How well do first-principles methods describe MgGd4Rh (F-43m)?

Lattice constant a: calculated: PBE+U 13.94 Å | measured: 13.808 Å (single crystal, single-crystal X-ray diffraction)